PET-OMat-S (machine-learned potential) gives RbGaBr3 (No. 12) an atomic volume of 40.3 Å3/atom.
PBEsol gives Zr3ScSb2 (P-4m2) an average DOS within approximately ±0.4 eV of the Fermi level of 0.785 states/eV per atom, a highest zone-center phonon frequency of the computed cell of 288.0 cm-1 and a mixing energy relative to Sc2Sb and Zr2Sb in the P4/nmm structure of 46.88 meV atom⁻¹.
SOGGA11 predicts that ZrTa3SiGe3Te4 (Cm) (remark: doubtful: it includes the strain energy of another functional's geometry) has a mixing energy relative to ZrTa3Si4Te4 and ZrTa3Ge4Te4 in the I4mm structure of 1.813 meV atom⁻¹.
r2SCAN predicts that MnCo3Ga4 (P4/mmm) (+3% uniaxial strain along [001], other dimensions held) has a lowest ω_opt(Γ) (< 0 if imaginary) of 79.14 cm-1.
PET-OMat-S (machine-learned potential) gives ScTa2Fe3 (No. 123) an atomic volume of 14.6 Å3/atom.
HSE06+D3(BJ) gives SbSeCl (R3m) a calculated band gap of 1.47 eV.
PET-OMAD-S+D3(BJ) (machine-learned potential) predicts that Sb2S2Te (No. 12) has an atomic volume of 24.6 Å3/atom.
HSE06+D3(BJ) gives SbBiTeSe2 (No. 8) a calculated minimum direct band gap of 0.977 eV. Experiment gives SbBiTeSe2 (tetradymite solid solution, R-3m) a band gap of 0.3 eV (77 K, scanning tunneling spectroscopy).